DFT (r2SCAN) run on CuAg2Sn (#139) finished: volume = 17.3 Å³/atom
r2SCAN+D3(BJ) run on NaLi2BrI2 (#139) finished: volume = 26.2 Å³/atom
PBEsol0 run on CaSnO3 (#161) finished: volume = 12.3 Å³/atom [measured: CaSnO3 (Pm-3m): volume 10.97 Å³/atom (diffraction)]
HSE06+D3(BJ) run on Cu3AgBr4Cl4 (#12) (remark: doubtful) finished: volume = 23.8 Å³/atom
r2SCAN+rVV10+SOC run on Nb5Sn (P2/m) finished: volume = 18.4 Å³/atom
hybrid DFT (HSE06) run on ZrCu2SiGe (Cmcm) finished: volume = 14.9 Å³/atom
DFT (PBEsol) run on Fr2Tl2I3Br (#6) finished: volume = 47.1 Å³/atom
DFT (r2SCAN) run on PdCu2 (#12), under an applied pressure of 2 GPa finished: volume = 12.6 Å³/atom
DFT (PBEsol) run on Ti2NiB2 (#65) finished: volume = 10.3 Å³/atom
DFT (PBEsol) run on Rb3LaBr6 (#12) finished: volume = 41.7 Å³/atom
WC run on ordered Ge0.25Si0.75 (#115), +1.5% isotropic strain within the (001) plane finished: volume = 21.1 Å³/atom
hybrid DFT (HSE06) run on Zn2HgAsI3 (Pm) finished: volume = 35.6 Å³/atom